Simulation summary

Ti2S2Se, two-dimensional (2D) nanosheet by DFT (r2SCAN) → theoretical bandgap energy 0.00 eV
PbAg2 (Fm-3m, No. 225) by DFT-PBEsol → atomic volume 23.6 Å³/atom
Mg6Sb3As (R-3m), at 4 GPa by SevenNet-0 (machine-learned potential) → atomic volume 25.5 Å³/atom
Sc2Se2Te, sheet, +1.5% biaxial strain in its plane by HSE03 → valence band maximum below the vacuum level 5.89 eV
NbZrSi2 (Pmmm, No. 47), under an applied pressure of 7.5 GPa by PET-OMAD-S (machine-learned potential) → atomic volume 15.7 Å³/atom
MgSn2TeO6 (Fm-3m) by SevenNet-l3i5 (machine-learned potential) (remark: without LO-TO splitting) → highest optical phonon frequency at Γ 761 cm^-1
In2AgRbBr8 (P-1, No. 2) by DFT-PBEsol → average electron effective mass 0.36 mₑ
SnBiSbSe4 (R3m), +1% uniaxial strain along [0001] by DFT (r2SCAN) → atomic volume 27.5 Å³/atom
W3Ge2Si4 (Fmm2, No. 42), uniaxial strain ∥ [010]: -1.2% by DFT-PBEsol → a-axis lattice constant 4.589 Å, b 13.59 Å, cell parameter along the c axis 7.966 Å, D_calc 10.82 g/cm³, average nearest-neighbor distance ⟨d_NN⟩ 2.597 Å, shortest W nearest-neighbour distance 2.573 Å
Al3Nb3C5 (P63/mmc, No. 194) by DFT (r2SCAN) → electronic DOS in a window of about ±0.4 eV centered on the Fermi energy 0.288 states/eV per atom
titanium orthosilicate (C2, No. 5) by optB88-vdW (remark: doubtful) → average electron effective mass 2.03 mₑ
B1 gallium mononitride by DFT-PBEsol (remark: without LO-TO splitting) → highest optical phonon frequency at Γ 242 cm^-1; vs measured: GaN (F-43m): highest zone-centre phonon = 552 cm⁻¹